compound, space group, measured, functional, remark, result
MgZn2F6, P-31m, -, r²SCAN, -, upper limit of the phonon spectrum 534 cm^-1; maximum longitudinal phonon frequency at the Gamma point 534 cm^-1; mean phonon frequency 278 cm^-1; Debye temperature θD from the average phonon frequency 533 K; widest gap in the phonon density of states 0 cm^-1; zero-point energy correction 51.7 meV/atom
Zr5Sb3As, #193, -, r²SCAN, -, "upper limit of the phonon spectrum 266 cm^-1; mean phonon frequency 148 cm^-1; Debye temperature θD from the average phonon frequency 285 K; widest gap in the phonon density of states 0 cm^-1; zero-point energy correction 27.6 meV/atom; constant-volume specific heat (Cv, 298 K) 0.239 J g⁻¹ K⁻¹"
Zr3Cu, P4/mmm, -, r²SCAN, -, "upper limit of the phonon spectrum 209 cm^-1; mean phonon frequency 132 cm^-1; Debye temperature θD from the average phonon frequency 253 K; widest gap in the phonon density of states 0 cm^-1; zero-point energy correction 24.6 meV/atom; constant-volume specific heat (Cv, 298 K) 0.285 J g⁻¹ K⁻¹"
Ag2SnF7, #15, -, r²SCAN, -, upper limit of the phonon spectrum 573 cm^-1; maximum longitudinal phonon frequency at the Gamma point 571 cm^-1; mean phonon frequency 242 cm^-1; Debye temperature θD from the average phonon frequency 464 K; widest gap in the phonon density of states 25 cm^-1; zero-point energy correction 45.0 meV/atom
Pd2P2O7, #15, -, r²SCAN, -, upper limit of the phonon spectrum 1217 cm^-1; maximum longitudinal phonon frequency at the Gamma point 1210 cm^-1; mean phonon frequency 488 cm^-1; Debye temperature θD from the average phonon frequency 936 K; widest gap in the phonon density of states 129 cm^-1; zero-point energy correction 90.7 meV/atom
ScNbSi2O8, #119, -, r²SCAN, -, upper limit of the phonon spectrum 1123 cm^-1; maximum longitudinal phonon frequency at the Gamma point 1116 cm^-1; mean phonon frequency 485 cm^-1; Debye temperature θD from the average phonon frequency 930 K; widest gap in the phonon density of states 182 cm^-1; zero-point energy correction 90.2 meV/atom
KV(SO4)2, #12, -, r2SCAN+U, -, "upper limit of the phonon spectrum 1294 cm^-1; mean phonon frequency 489 cm^-1; Debye temperature θD from the average phonon frequency 939 K; widest gap in the phonon density of states 208 cm^-1; zero-point energy correction 91.0 meV/atom; constant-volume specific heat (Cv, 298 K) 0.693 J g⁻¹ K⁻¹"
Sc2V2O7, #2, -, r2SCAN+U, -, upper limit of the phonon spectrum 852 cm^-1; maximum longitudinal phonon frequency at the Gamma point 836 cm^-1; mean phonon frequency 378 cm^-1; Debye temperature θD from the average phonon frequency 725 K; widest gap in the phonon density of states 0 cm^-1; zero-point energy correction 70.3 meV/atom
GdCrO3, Pnma, -, r2SCAN+U, -, "upper limit of the phonon spectrum 707 cm^-1; mean phonon frequency 355 cm^-1; Debye temperature θD from the average phonon frequency 681 K; widest gap in the phonon density of states 92 cm^-1; zero-point energy correction 66.1 meV/atom; constant-volume specific heat (Cv, 298 K) 0.372 J g⁻¹ K⁻¹"
CdIn4I6, #128, -, r2SCAN+rVV10, -, upper limit of the phonon spectrum 153 cm^-1; maximum longitudinal phonon frequency at the Gamma point 152 cm^-1; mean phonon frequency 60 cm^-1; Debye temperature θD from the average phonon frequency 116 K; widest gap in the phonon density of states 32 cm^-1; zero-point energy correction 11.2 meV/atom
MgZrPd2Sb2, #122, -, r²SCAN, -, upper limit of the phonon spectrum 234 cm^-1; maximum longitudinal phonon frequency at the Gamma point 228 cm^-1; mean phonon frequency 154 cm^-1; Debye temperature θD from the average phonon frequency 295 K; widest gap in the phonon density of states 10 cm^-1; zero-point energy correction 28.6 meV/atom
HfO2, #31, "HfO2 (P21/c): Debye temperature 484 K (polycrystal, from elastic constants, from sonic-resonance elastic moduli)", r²SCAN, -, upper limit of the phonon spectrum 725 cm^-1; maximum longitudinal phonon frequency at the Gamma point 725 cm^-1; mean phonon frequency 367 cm^-1; Debye temperature θD from the average phonon frequency 703 K; widest gap in the phonon density of states 0 cm^-1; zero-point energy correction 68.2 meV/atom
Cs4Ni3F10, Cmce, -, r2SCAN+U, -, "upper limit of the phonon spectrum 484 cm^-1; mean phonon frequency 207 cm^-1; Debye temperature θD from the average phonon frequency 398 K; widest gap in the phonon density of states 26 cm^-1; zero-point energy correction 38.6 meV/atom; constant-volume specific heat (Cv, 298 K) 0.425 J g⁻¹ K⁻¹"
BaYAgS3, #12, -, r2SCAN+rVV10, -, upper limit of the phonon spectrum 311 cm^-1; maximum longitudinal phonon frequency at the Gamma point 310 cm^-1
PX-phase PbTiO3, -, "PbTiO3 (P4mm): Debye temperature 337 K (polycrystal, calorimetric, specific heat)", r²SCAN, -, "upper limit of the phonon spectrum 846 cm^-1; mean phonon frequency 319 cm^-1; Debye temperature θD from the average phonon frequency 612 K; widest gap in the phonon density of states 44 cm^-1; zero-point energy correction 59.3 meV/atom; constant-volume specific heat (Cv, 298 K) 0.328 J g⁻¹ K⁻¹"
Ca3AlP3, #62, -, r²SCAN, -, upper limit of the phonon spectrum 416 cm^-1; maximum longitudinal phonon frequency at the Gamma point 416 cm^-1; mean phonon frequency 220 cm^-1; Debye temperature θD from the average phonon frequency 422 K; widest gap in the phonon density of states 0 cm^-1; zero-point energy correction 40.9 meV/atom
La2MgO2Se2, #115, -, r²SCAN, -, upper limit of the phonon spectrum 544 cm^-1; maximum longitudinal phonon frequency at the Gamma point 544 cm^-1; mean phonon frequency 215 cm^-1; Debye temperature θD from the average phonon frequency 413 K; widest gap in the phonon density of states 19 cm^-1; zero-point energy correction 40.1 meV/atom
Ba3TmRu2O9, #194, -, r²SCAN, -, "upper limit of the phonon spectrum 796 cm^-1; mean phonon frequency 296 cm^-1; Debye temperature θD from the average phonon frequency 568 K; widest gap in the phonon density of states 58 cm^-1; zero-point energy correction 55.1 meV/atom; constant-volume specific heat (Cv, 298 K) 0.330 J g⁻¹ K⁻¹"
LaZnPO, R-3m, -, r²SCAN, -, upper limit of the phonon spectrum 516 cm^-1; maximum longitudinal phonon frequency at the Gamma point 516 cm^-1; mean phonon frequency 220 cm^-1; Debye temperature θD from the average phonon frequency 422 K; widest gap in the phonon density of states 11 cm^-1; zero-point energy correction 40.9 meV/atom
Y4MnOS6, P63mc, -, r²SCAN, -, upper limit of the phonon spectrum 462 cm^-1; maximum longitudinal phonon frequency at the Gamma point 462 cm^-1
beta-CuGaO2, -, -, r²SCAN, -, upper limit of the phonon spectrum 711 cm^-1; maximum longitudinal phonon frequency at the Gamma point 711 cm^-1; mean phonon frequency 309 cm^-1; Debye temperature θD from the average phonon frequency 592 K; widest gap in the phonon density of states 103 cm^-1; zero-point energy correction 57.4 meV/atom
BaSn2O3, #63, -, r²SCAN, -, upper limit of the phonon spectrum 679 cm^-1; maximum longitudinal phonon frequency at the Gamma point 679 cm^-1; mean phonon frequency 239 cm^-1; Debye temperature θD from the average phonon frequency 458 K; widest gap in the phonon density of states 31 cm^-1; zero-point energy correction 44.4 meV/atom
K3PuO4(OH)2·2H2O, #14, -, r²SCAN, -, upper limit of the phonon spectrum 3581 cm^-1; maximum longitudinal phonon frequency at the Gamma point 3581 cm^-1; mean phonon frequency 755 cm^-1; Debye temperature θD from the average phonon frequency 1448 K; widest gap in the phonon density of states 1231 cm^-1; zero-point energy correction 140.4 meV/atom
HgGa4As4Se, R3m, -, r2SCAN+rVV10, -, upper limit of the phonon spectrum 284 cm^-1; maximum longitudinal phonon frequency at the Gamma point 283 cm^-1; mean phonon frequency 166 cm^-1; Debye temperature θD from the average phonon frequency 319 K; widest gap in the phonon density of states 0 cm^-1; zero-point energy correction 30.9 meV/atom
BaGa2GeS6, #1, -, r²SCAN, -, upper limit of the phonon spectrum 419 cm^-1; maximum longitudinal phonon frequency at the Gamma point 419 cm^-1; mean phonon frequency 213 cm^-1; Debye temperature θD from the average phonon frequency 409 K; widest gap in the phonon density of states 91 cm^-1; zero-point energy correction 39.6 meV/atom
SrLaGaO4, #107, -, r²SCAN, -, upper limit of the phonon spectrum 755 cm^-1; maximum longitudinal phonon frequency at the Gamma point 697 cm^-1; mean phonon frequency 288 cm^-1; Debye temperature θD from the average phonon frequency 552 K; widest gap in the phonon density of states 0 cm^-1; zero-point energy correction 53.5 meV/atom
Ag5F7, #2, -, r²SCAN, "has imaginary modes; may be too low, without LO-TO splitting", upper limit of the phonon spectrum 400 cm^-1
Mg2NiF6, #136, -, r2SCAN+U, -, upper limit of the phonon spectrum 596 cm^-1; maximum longitudinal phonon frequency at the Gamma point 596 cm^-1; mean phonon frequency 314 cm^-1; Debye temperature θD from the average phonon frequency 603 K; widest gap in the phonon density of states 0 cm^-1; zero-point energy correction 58.5 meV/atom
CdI2-type CoBr2, -, -, r2SCAN+U+rVV10, -, upper limit of the phonon spectrum 222 cm^-1; maximum longitudinal phonon frequency at the Gamma point 216 cm^-1; mean phonon frequency 130 cm^-1; Debye temperature θD from the average phonon frequency 250 K; widest gap in the phonon density of states 7 cm^-1; zero-point energy correction 24.3 meV/atom
ZnMnSeS, #160, -, r²SCAN, -, upper limit of the phonon spectrum 325 cm^-1; maximum longitudinal phonon frequency at the Gamma point 325 cm^-1; mean phonon frequency 178 cm^-1; Debye temperature θD from the average phonon frequency 342 K; widest gap in the phonon density of states 38 cm^-1; zero-point energy correction 33.1 meV/atom
Ba2(BO3)Br, #164, -, r²SCAN, -, upper limit of the phonon spectrum 1280 cm^-1; maximum longitudinal phonon frequency at the Gamma point 1278 cm^-1; mean phonon frequency 351 cm^-1; Debye temperature θD from the average phonon frequency 674 K; widest gap in the phonon density of states 274 cm^-1; zero-point energy correction 65.3 meV/atom
LuMnO3, #62, -, r2SCAN+U, -, upper limit of the phonon spectrum 664 cm^-1; maximum longitudinal phonon frequency at the Gamma point 664 cm^-1; mean phonon frequency 338 cm^-1; Debye temperature θD from the average phonon frequency 648 K; widest gap in the phonon density of states 0 cm^-1; zero-point energy correction 62.8 meV/atom